Simulation summary

Tl2ZrSe3 (P2_1/m, monoclinic) | HSEsol | formation energy from the elements: -1.01 eV per atom
V3GaN (Cmcm) | r2SCAN+DMFT at 600 K with a fixed double counting, paramagnetic | charge gap of the paramagnetic DMFT solution: 0.0 eV | ratio of the DMFT effective mass to the band mass: 1.30 | electronic specific heat coefficient γ per formula unit from dynamical mean-field theory: 11.4 mJ/(mol K²) | largest DMFT instantaneous local moment m_inst along the spin quantisation axis: 1.83 Bohr magnetons | largest screened local moment along one axis from paramagnetic DMFT: 0.21 Bohr magnetons
ZnSnF6 (R-3, rhombohedral) | the RPA on formation and cohesion (on r2SCAN's orbitals) | RPA cohesive energy: 3.72 eV per atom
LiTcO4·3H2O (P6_3mc, hexagonal) | r2SCAN+rVV10 | mass per unit volume: 2.66 g/cm^3 | decomposition energy ΔE_d (compound minus competing phases): -8 meV per atom | cohesion energy: 4.18 eV per atom
HfSb (Cmcm, orthorhombic) | rev-vdW-DF2 | volume per atom: 22.7 Å3/atom
Be3(PO4)2·2H2O (C2/c, monoclinic) | r2SCAN+rVV10 | mass per unit volume: 2.48 g/cm^3 | decomposition energy ΔE_d (compound minus competing phases): -14 meV per atom | cohesion energy: 5.22 eV per atom
Sr2MgH6 (P-3m1, trigonal) | r2SCAN+rVV10 | net magnetization: 0.00 μB/atom
GdFeO3 (Pnma) | r2SCAN meta-GGA | volume per atom: 11.5 Å3/atom; vs expt.: volume = 11.50 Å³/atom (diffraction)
CaFeAl4 (Pmma, orthorhombic) | r2SCAN meta-GGA | formation energy from the elements: -0.26 eV per atom
Mg4HgS5 (R3m), (11-23) surface | r2SCAN meta-GGA | surface energy per unit area: 0.67 J m-2
Ti6ZnSn (P-6m2, hexagonal), double counting: fixed, bands: r2scan, kelvin: 600 | r2SCAN+DMFT at 600 K with a fixed double counting | proportion of states on the magnetic ions at the poorer edge of the DMFT band gap, defined as 0 if the gap is absent or set by a broad band: 0.00 %
CsK2Au3Sb2 (R-3m) | HSE06 hybrid DFT | calculated minimum direct energy gap: 1.49 eV | calculated E_g (with SOC): 1.23 eV
monoclinic CsSnCl3 (P2_1/c, monoclinic) | TASK | calculated TASK band gap indirectness (E_dir − E_g): 0.00 eV
FeRhO4 (Cmmm, orthorhombic) | r2SCAN meta-GGA | formation energy from the elements: -1.13 eV per atom
BaCo2Ge2 (I4/mmm), (001) surface, no spin | DFT (PBEsol) | work function: 1.42 eV
CdSc2O4 (Fd-3m, cubic) | diffusion Monte Carlo on cohesion (with LDA's fixed nodes, against r2SCAN) | cohesive energy correction ΔE_coh from diffusion quantum Monte Carlo: -0.09 eV per atom
Cr2IrAl2B2 (Cmmm) | r2SCAN meta-GGA | formation energy from the elements: -0.60 eV per atom
MoNiP (P-62m) | r2SCAN meta-GGA | formation energy from the elements: -0.58 eV per atom
Ti3V (Fm-3m, cubic) | r2SCAN meta-GGA | bulk modulus B: 114 GPa
CaPb3Te4 (R-3m) | r2SCAN+rVV10 | volume per atom: 33.8 Å3/atom
alpha-SrSiO3 (C2/c, monoclinic) | G0W0 with the Bethe-Salpeter equation (from r2SCAN) | calculated G0W0+BSE optical gap: 6.98 eV | G0W0-BSE energy of the first direct exciton: 7.04 eV | calculated E_b of the optical-gap exciton: 0.85 eV
HfNbInC(10-10) surface (P6_3mc, hexagonal) | r2SCAN meta-GGA | surface energy per unit area: 1.84 J m-2
ThNiPb (F-43m, cubic) | r2SCAN meta-GGA | net magnetization: 0.00 μB/atom
CaB2C6 (Fmm2) | r2SCAN meta-GGA | volume per atom: 11.4 Å3/atom
Tb3CoNi (C2/m, monoclinic) | r2SCAN meta-GGA (remark: 4f moments left out) | largest local moment: 1.16 Bohr magnetons | μ_0M: 0.00 T | magnitude of the spin polarisation of the Fermi-level density of states: 0.00 % | energy by which FM order is favored over the best competing order: -19 meV per magnetic atom
CsCl-type VMn | r2SCAN meta-GGA | net magnetization: 0.10 μB/atom
Sr3SiO5 (P4/ncc, tetragonal), no spin | r2SCAN+rVV10 | mass per unit volume: 4.82 g/cm^3 | cohesion energy: 6.05 eV per atom
TlPt2S3 (P-3m1) | HSE06 hybrid DFT | calculated band-gap energy: 1.58 eV
PtCrO4 (I4_1md, tetragonal) | HSE06 hybrid DFT | volume per atom: 10.0 Å3/atom
ZrB (R-3m) | r2SCAN meta-GGA | modulus of rigidity (G): 92 GPa | elastic modulus (E): 231 GPa
Y2Ni2Ga7Ge (I4mm) | r2SCAN meta-GGA | volume per atom: 17.3 Å3/atom
WAlB MAB phase | r2SCAN meta-GGA | bulk modulus B: 245 GPa